Calculated properties

Task: estimate the hybrid DFT (HSE06) result for GaInN₂ (Cm, No. 8).
Answer: formation energy -0.19 eV/atom

Q: What does DFT (r2SCAN) give for Ga₄SiGeTe₂ (I-4, No. 82)?
A: The formation energy is -0.22 eV/atom.

Task: estimate the MACE-MPA-0+D3(BJ) (machine-learned potential) result for B3 MgSe.
Answer: formation energy -1.25 eV/atom
When MgSe (Fm-3m) is measured, the formation enthalpy is -293 kJ/mol (powder, tabulated experimental enthalpy).

Task: estimate the rev-vdW-DF2 result for Ta₂NbHfGe₂ (Cmcm, No. 63) (remark: doubtful: it includes the strain energy of another functional's geometry).
Answer: formation energy -0.45 eV/atom

Q: What does hybrid DFT (HSE06) give for Sr₂GeTe₅ (Cm, No. 8) (remark: doubtful: it includes the strain energy of another functional's geometry)?
A: The formation energy is -0.85 eV/atom.

Task: estimate the DFT (r2SCAN) result for Ag₄Ni₄Ge (I4/mmm, No. 139).
Answer: formation energy 0.26 eV/atom

Task: estimate the DFT (PBEsol) result for PtNiH₆ (R-3, No. 148).
Answer: formation energy 0.07 eV/atom

Q: What does OFR2 give for RhZr₃Hf₂ (R-3m, No. 166)?
A: The formation energy is -0.20 eV/atom.